DFT results

1. Ni5Co6Fe (P3m1): optB88-vdW total magnetic moment per atom 1.25 μ_B/atom
2. Bi2Mn2Ba (I4/mmm), (100) biaxial strain, ε = +2.4%: r²SCAN total magnetic moment per atom 0.00 μ_B/atom
3. pyrophanite (MnTiO3) (R-3), +1.12% shear strain between [1-100] and [11-20]: GGA-PBE total magnetic moment per atom 0.00 μ_B/atom
4. Hf2Ti2VN5 (Imm2): vdW-DF total magnetic moment per atom 0.11 μ_B/atom
5. Fe3Co2Cu7 (P-4m2): GGA-PBE total magnetic moment per atom 0.96 μ_B/atom
6. AlCo3 (P-3m1): GGA-PBE (remark: not the ground state) total magnetic moment per atom 1.03 μ_B/atom
7. alpha-cobalt metal: LDA total magnetic moment per atom 1.49 μ_B/atom; vs expt.: saturation moment per atom = 1.72 μB (extrapolated to 0 K)
8. NiFe (Pm-3m): rev-vdW-DF2 total magnetic moment per atom 1.69 μ_B/atom; vs expt.: NiFe (alloy, Fm-3m): saturation moment per atom = 1.64 μB (magnetic induction)
9. MgMnSc4Se8 (F-43m): PBE+U total magnetic moment per atom 0.36 μ_B/atom
10. PtCo2Ir (C2/m), (001) biaxial strain, ε = +2%: GGA-PBEsol total magnetic moment per atom 1.05 μ_B/atom
11. hexagonal MnNiGe (P63/mmc), -3% biaxial strain in the (0001) plane: LDA total magnetic moment per atom 0.83 μ_B/atom
12. elemental iron (Fe) (Fm-3m): SCAN (remark: doubtful) total magnetic moment per atom 2.51 μ_B/atom; vs expt.: Fe (bcc, Im-3m): saturation moment per atom = 2.2 μB (0 K)
13. CrTiHfN3 (I4mm): WC total magnetic moment per atom 0.34 μ_B/atom
14. Sr3CuVO6 (R-3c): PBE+U total magnetic moment per atom 0.00 μ_B/atom
15. B2 MnNi, 5 GPa: GGA-PBEsol total magnetic moment per atom 2.14 μ_B/atom
16. NiCoB (Fmmm), (100) biaxial strain, ε = -3.6%: revTPSS total magnetic moment per atom 0.26 μ_B/atom
17. L10-ordered GaMn, (001) plane strained biaxially by +1.5%, remaining dimensions unchanged: GGA-PBE total magnetic moment per atom 1.26 μ_B/atom
18. VBN2 (P-6m2): r²SCAN (remark: not the ground state) total magnetic moment per atom 0.47 μ_B/atom
19. HfNb2TiO8 (Cmm2): LAK total magnetic moment per atom 0.17 μ_B/atom
20. rock-salt gadolinium(III) nitride, 12 GPa: HSE total magnetic moment per atom 3.50 μ_B/atom; vs expt.: GdN (Fm-3m) at ambient pressure: saturation moment per atom = 3.5 μB
21. VHfSe2Te2, 2D slab, ε = +2% along the shortest lattice translation, zero transverse strain: GGA-PBE total magnetic moment per atom 0.23 μ_B/atom
22. Co3Pt3Nb2 (P-4m2): GGA-PBEsol total magnetic moment per atom 0.10 μ_B/atom
23. CoPdOTe (R3m): PBEsol+U total magnetic moment per atom 0.67 μ_B/atom
24. GaInMn2O5 (P63/mmc): PBE+U total magnetic moment per atom 0.00 μ_B/atom
25. HfTi2VO8 (Pm), +0.8% uniaxial strain along [100]: BLYP total magnetic moment per atom 0.08 μ_B/atom
26. spinel nickel thioindate: GGA-PBE (remark: not the ground state) total magnetic moment per atom 0.24 μ_B/atom
27. ZrEuGeO5 (P-1): PBE+U total magnetic moment per atom 0.88 μ_B/atom
28. nickelous carbonate (NiCO3) (R-3c), (0001) biaxial strain, ε = +0.5%: WC total magnetic moment per atom 0.00 μ_B/atom
29. M'-type dysprosium orthotantalate, -3% [010] uniaxial strain, lateral dimensions fixed: r2SCANh (remark: not the ground state) total magnetic moment per atom 0.83 μ_B/atom
30. FeTaO4 (F222): mBJ total magnetic moment per atom 0.00 μ_B/atom
31. FeCo (C2/m): TPSS total magnetic moment per atom 2.20 μ_B/atom; vs expt.: FeCo (CuZn type, Pm-3m): saturation moment per atom = 2.35 μB (0 K, ordered state)
32. CoMn2K2O4 (C2/c): r²SCAN total magnetic moment per atom 0.00 μ_B/atom